Computed values

crystal	space group	system	method	remark	result	measured
ZnSnO2	Imma, orthorhombic	-	HSE06@PBE	-	calculated band gap 2.0 eV	-
CdZnS2	P3m1	+4.5% biaxial strain in the (0001) plane, other dimensions held	DFT (PBE)	-	mean electron mass 0.13 m_e	-
PtPd2NiSi4	Pm, monoclinic	+0.75% biaxial strain in the (001) plane	DFT (PBEsol)	-	longest distance from Si to its first shell of neighbours 2.867 Å; strain normal to the (001) plane -0.790 %	-
hcp Ni	P63/mmc	-1.5% biaxial strain in the (0001) plane	EAM (force field)	without LO-TO splitting	top optical phonon 333 cm-1	-
RuCo2PdSi8	P4/mmm, tetragonal	-	vdW-DF	-	density of states within about 0.4 eV of the Fermi level 0.331 states/eV per atom	-
Ca2SO	P4/mmm	-	SevenNet-0 (machine-learned potential)	without LO-TO splitting	top optical phonon 325 cm-1	-
BaAl2TiO6	R32, rhombohedral	-	DFT (PBEsol)	-	calculated band gap 1.6 eV	-
Ga2PAs	P-4m2, tetragonal	+2.25% shear strain between [110] and [001]	DFT (PBE)	-	energy relative to the unstrained cell 2.011 meV/atom; shear stress 1.285 GPa	-
hexagonal LaCl3	P63/m, hexagonal	-	DFT (PBE)	-	density 3.713 g/cm³; mean distance to the nearest neighbour 2.960 Å; lattice constant a 7.604 Å; lattice constant c 4.380 Å; mean distance from the Cl site to its 11 nearest neighbours 3.319 Å	density = 3.84 g/cm³ (298 K), a = 7.478, c = 4.375 Å
BaZrS3	P63/mmc, hexagonal	-	SevenNet-0 (machine-learned potential)	-	elastic constant C11 68.70 GPa; elastic constant C12 35.92 GPa; elastic constant C13 19.03 GPa; elastic constant C33 96.94 GPa; elastic constant C44 -11.31 GPa	-
nickeline (NiAs)	-	-3% biaxial strain in the (0001) plane, other dimensions held	MACE-MPA-0 (machine-learned potential)	-	energy relative to the unstrained cell 30.24 meV/atom; mean in-plane stress, positive in tension -11.32 GPa	-
YSc2N3	C2/m, monoclinic	-1.5% uniaxial strain along [010]	DFT (LDA)	-	density of states within about 0.4 eV of the Fermi level 0.047 states/eV per atom; energy relative to the unstrained cell 3.216 meV/atom; uniaxial stress, positive in tension -5.618 GPa	-